DFT results

- CsCo2FeO6 in No. 122: r2SCAN+U largest atomic magnetic moment 3.53 μB, net magnetization 0.00 T, FM stabilisation energy against the most favourable competing order -657 meV per magnetic atom
- FeBrCl2 in Pnnm: r2SCAN+U+rVV10 largest atomic magnetic moment 3.98 μB, net magnetization 0.00 T, FM stabilisation energy against the most favourable competing order -84 meV per magnetic atom
- Cr3Se3Br2Cl in No. 157: r2SCAN+rVV10 largest atomic magnetic moment 2.94 μB, net magnetization 0.51 T, FM stabilisation energy against the most favourable competing order 1 meV per magnetic atom
- Li3Fe2O5 in No. 2: r2SCAN+U largest atomic magnetic moment 3.90 μB, net magnetization 0.53 T, FM stabilisation energy against the most favourable competing order -58.3 meV per magnetic atom
- LaMnO(BO3) in No. 62: r²SCAN largest atomic magnetic moment 4.10 μB, net magnetization 0.00 T, FM stabilisation energy against the most favourable competing order -14 meV per magnetic atom
- EuIrBi in No. 62: PBE largest atomic magnetic moment 6.65 μB, net magnetization 0.00 T, magnitude of the spin polarization at the Fermi level 0.0 %, FM stabilisation energy against the most favourable competing order -1 meV per magnetic atom
- La2FeMoO6 in P21/c: r²SCAN largest atomic magnetic moment 3.72 μB, net magnetization 0.18 T, FM stabilisation energy against the most favourable competing order -201 meV per magnetic atom
- AlVO3 in R-3: r²SCAN largest atomic magnetic moment 1.46 μB, net magnetization 0.00 T
- Sr4Fe2O7 in C2/m: r2SCAN+U largest atomic magnetic moment 3.71 μB, net magnetization 0.00 T, FM stabilisation energy against the most favourable competing order -235 meV per magnetic atom
- Cu3Fe4ThO12 in No. 204: r2SCAN+U largest atomic magnetic moment 3.90 μB, net magnetization 0.00 T, magnitude of the spin polarization at the Fermi level 0.0 %, FM stabilisation energy against the most favourable competing order -126 meV per magnetic atom
- NaCrTiO4 in No. 10: LDA largest atomic magnetic moment 2.12 μB, net magnetization 0.00 T, FM stabilisation energy against the most favourable competing order -49 meV per magnetic atom
- Li4Cr2TcO7 in No. 8: r2SCAN+rVV10 largest atomic magnetic moment 2.33 μB, net magnetization 0.00 T, FM stabilisation energy against the most favourable competing order -148 meV per magnetic atom
- NpCoC2 in No. 129: r²SCAN largest atomic magnetic moment 2.80 μB, net magnetization 0.00 T, magnitude of the spin polarization at the Fermi level 0.0 %, FM stabilisation energy against the most favourable competing order -29.7 meV per magnetic atom
- AgCrF5 in P-1: r2SCAN+U largest atomic magnetic moment 2.28 μB, net magnetization 0.00 T
- LiFe5O8 in R3m: HSE06 largest atomic magnetic moment 4.00 μB, net magnetization 0.80 T, FM stabilisation energy against the most favourable competing order -189 meV per magnetic atom; vs measured: LiFe5O8 (P4332): saturation magnetisation 0.39 T (saturation)
- LiCuCoF6 in Pc: r2SCAN+U largest atomic magnetic moment 3.05 μB, net magnetization 0.00 T, FM stabilisation energy against the most favourable competing order -19.9 meV per magnetic atom
- Eu2ZrNb2O10 in No. 88: r²SCAN (remark: the magnetic order is undecided) largest atomic magnetic moment 5.95 μB, net magnetization 0.75 T
- Gd2CSe in No. 186: PBE largest atomic magnetic moment 6.89 μB, net magnetization 0.00 T, FM stabilisation energy against the most favourable competing order -2 meV per magnetic atom
- CuFeO(PO4) in No. 15: r²SCAN largest atomic magnetic moment 3.90 μB, net magnetization 0.00 T, FM stabilisation energy against the most favourable competing order -84 meV per magnetic atom
- NaCrP2S6 in No. 13: PBE largest atomic magnetic moment 2.55 μB, net magnetization 0.00 T, FM stabilisation energy against the most favourable competing order -55 meV per magnetic atom
- perovskite YMnO3: PBE+U largest atomic magnetic moment 3.38 μB, net magnetization 0.79 T, FM stabilisation energy against the most favourable competing order 10 meV per magnetic atom; vs measured: ordered moment 3.89 μB (for Mn, the amplitude of a sinusoidal modulation, at 1.7 K, by neutron diffraction, on a polycrystal); YMnO3 (hexagonal, P63cm): saturation moment per atom 0.04 μB (in a saturating field, average per Mn over oxygen-deficient strained film on Al2O3 with coexisting ferromagnetic and antiferromagnetic regions, SQUID magnetometry)
- SrCr2O4 in No. 59: r²SCAN largest atomic magnetic moment 2.38 μB, net magnetization 0.00 T, FM stabilisation energy against the most favourable competing order -45 meV per magnetic atom
- Zr2Mn3Co3Ir2 in No. 44: r²SCAN largest atomic magnetic moment 3.83 μB, net magnetization 1.16 T, magnitude of the spin polarization at the Fermi level 31 %, FM stabilisation energy against the most favourable competing order 27 meV per magnetic atom
- K2FeS2F in No. 164: r²SCAN largest atomic magnetic moment 3.81 μB, net magnetization 0.00 T, FM stabilisation energy against the most favourable competing order -77 meV per magnetic atom
- CsMoP2Te7 in No. 5: r²SCAN largest atomic magnetic moment 2.03 μB, net magnetization 0.00 T, FM stabilisation energy against the most favourable competing order -23 meV per magnetic atom
- Mn2Hg15S3 in No. 12: r2SCAN+rVV10 largest atomic magnetic moment 3.95 μB, net magnetization 0.00 T, magnitude of the spin polarization at the Fermi level 0.0 %, FM stabilisation energy against the most favourable competing order -12 meV per magnetic atom
- CsCoO2 in No. 122: r2SCAN+U largest atomic magnetic moment 2.72 μB, net magnetization 0.00 T, FM stabilisation energy against the most favourable competing order -295 meV per magnetic atom; vs measured: CsCoO2 (Cmce): ordered moment 2.628 μB (for Co, 300 K, neutron powder diffraction)
- Fe3Co2Si3 in No. 193: PBE largest atomic magnetic moment 1.80 μB, net magnetization 0.76 T, magnitude of the spin polarization at the Fermi level 42 %, FM stabilisation energy against the most favourable competing order 64 meV per magnetic atom
- CrVO3 in R3c: PBE largest atomic magnetic moment 2.11 μB, net magnetization 0.24 T, magnitude of the spin polarization at the Fermi level 100 %, FM stabilisation energy against the most favourable competing order -160 meV per magnetic atom
- Y3Al3Cr2O12 in No. 230: r2SCAN+U (remark: the magnetic order is undecided) largest atomic magnetic moment 2.47 μB, net magnetization 0.31 T
- MnHg7O2 in No. 12: r²SCAN largest atomic magnetic moment 2.99 μB, net magnetization 0.00 T, magnitude of the spin polarization at the Fermi level 0.0 %, FM stabilisation energy against the most favourable competing order -10 meV per magnetic atom
- LuCoO3 in No. 62: r2SCAN+U+rVV10 (remark: the magnetic order is undecided) largest atomic magnetic moment 1.89 μB, net magnetization 0.00 T, FM stabilisation energy against the most favourable competing order -2 meV per magnetic atom